DFT results

Fe5Al4Si (space group P4/mmm), -1.5% biaxial strain in the (110) plane; GGA-PBEsol; volume 11.0 A^3/atom
Hg4CdSeTe4 (space group R3m, #160); DFT-LDA; volume 32.5 A^3/atom
PtSe2 (space group R-3m), at 1 GPa; HSE06+D3(BJ); lowest q = 0 optical phonon frequency ν_opt (minus sign if imaginary) 193.1 cm^-1
MgAs2 (space group I4122, #98); SevenNet-0 (machine-learned potential); C44 6.11 GPa; VRH Poisson's ratio 0.363
BiLuO4 (space group C2/c, #15), fixed ScBiO4 cell; r²SCAN; lowest q = 0 optical phonon frequency ν_opt (minus sign if imaginary) 91.38 cm^-1
NbRbCs2Se3Te (space group Cm, #8); DD-r²SCANH; calculated E_gap 3.55 eV
CdRbClBr2 (space group P21/m, #11); HSE; calculated E_gap 4.27 eV
ordered CuS0.5Te0.5 (space group I-42d, #122); PET-MAD-S 1.6 (machine-learned potential) (remark: without LO-TO splitting); top zone-centre optical mode 321 cm^-1
NaTbO2 (space group I41/amd), +0.5% biaxial strain in the (001) plane; PET-OMat-S (machine-learned potential); lowest q = 0 optical phonon frequency ν_opt (minus sign if imaginary) 78.98 cm^-1
Al2RuNi (space group I-4m2, #119); HSE; ΔEf -0.53 eV per atom
alpha-ZnP2, (001) biaxial strain, ε = +3%; HSE; calculated minimum direct energy gap 2.020 eV [lab value: unstrained ZnP2 (P43212): smallest direct gap 2.46 eV (at an unstated temperature)]
GaRuTi (space group Imma, #74); PET-OMat-S (machine-learned potential); Hill-averaged shear modulus GH 60.93 GPa; modulus of elasticity (Hill average) 161.6 GPa; VRH Poisson's ratio 0.326; polycrystalline longitudinal elastic wave velocity vl 5.497 km/s; polycrystalline transverse sound velocity 2.792 km/s; ΘD (elastic) 373.8 K
InNi2Zr (space group Fm-3m, #225), fixed TiNi2In cell; r²SCAN; net magnetic moment μ 0.00 μB/atom
Zn2SnCdTe4 (space group I-4, #82); r²SCAN; lattice parameter a 6.583 Å; lattice constant c 12.58 Å; calculated density 5.316 g/cm³; mean NN distance 2.735 Å
A15 GaMo3; r²SCAN; volume 15.1 A^3/atom [lab value: volume 15.11 Å³/atom (300 K, diffraction)]
Cu4Ti3 (space group I4/mmm, #139), (001) biaxial strain, ε = -2%; r²SCAN; volume 13.5 A^3/atom [lab value: unstrained Cu4Ti3 (I4/mmm): volume 13.86 Å³/atom (diffraction)]